First-principles data

| compound | symmetry | experiment | theory | volume [Å^3/atom] |
|---|---|---|---|---|
| hexagonal ZnIn2S4 | P-3m1 | volume 22.63 Å³/atom (diffraction) | r2SCAN+rVV10 | 23 |
| Y4Sb3O12(AsO4) | C2 | - | DFT-r2SCAN | 12 |
| BeO4Rh2 | Fd-3m, No. 227 | - | DFT-r2SCAN | 10 |
| Cu4AgBe3 | P4/mmm | - | DFT-r2SCAN | 11 |
| Pd2Si | P-62m | volume 13.94 Å³/atom (diffraction) | DFT-r2SCAN | 14 |
| BBaFO4Ti | P63, No. 173 | - | DFT-r2SCAN | 13 |
| AlBCaO4 | Pccn, No. 56 | AlBCaO4 (Ccc2): volume 12.89 Å³/atom (diffraction) | DFT-r2SCAN | 13 |
| ε-Cu3Sn | Pmmn | volume 14.05 Å³/atom (diffraction) | r2SCAN+rVV10 | 14 |
| Cu3O19Ta7 | P63, No. 173 | - | r2SCAN+U | 12 |
| LuW3C | P4/mmm | - | DFT-r2SCAN | 15 |
| BeSe3Si | Cc, No. 9 | - | r2SCAN+rVV10 | 21 |
| CaSn(OH)2S2 | P-3m1 | - | r2SCAN+rVV10 | 16 |
| rutile MgF2 | P42/mnm | volume 10.87 Å³/atom (diffraction) | DFT-r2SCAN | 11 |
| TmAuTe2 | P-3m1 | - | r2SCAN+rVV10 | 27 |
| Bi2Cs3O12V3 | P63, No. 173 | - | DFT-r2SCAN | 20 |
| As2Ba2HfO8Ru2Sc2Y2 | I4/mmm, No. 139 | - | DFT (LDA) | 14 |
| CaLa5 | C2/m, No. 12 | - | DFT-r2SCAN | 38 |
| rutile-type CaBr2 | P42/mnm | CaBr2 (Pnnm): volume 32.74 Å³/atom (diffraction) | DFT-HSE06 | 34 |
| CHf3KN4Y | R3m, No. 160 | - | DFT-r2SCAN | 14 |
| Cu2SeS | P-4m2 | - | r2SCAN+rVV10 | 18 |
| Ag4Cr3Fe2Na3O16 | Cm, No. 8 | - | r2SCAN+U | 12 |
| Mn2SnTe4 | Pnma, No. 62 | - | r2SCAN+rVV10 | 30 |
| LaO4RbSi | P212121, No. 19 | - | DFT-r2SCAN | 14 |
| B32Lu6Re3Th2V5 | Pm, No. 6 | - | DFT-r2SCAN | 10 |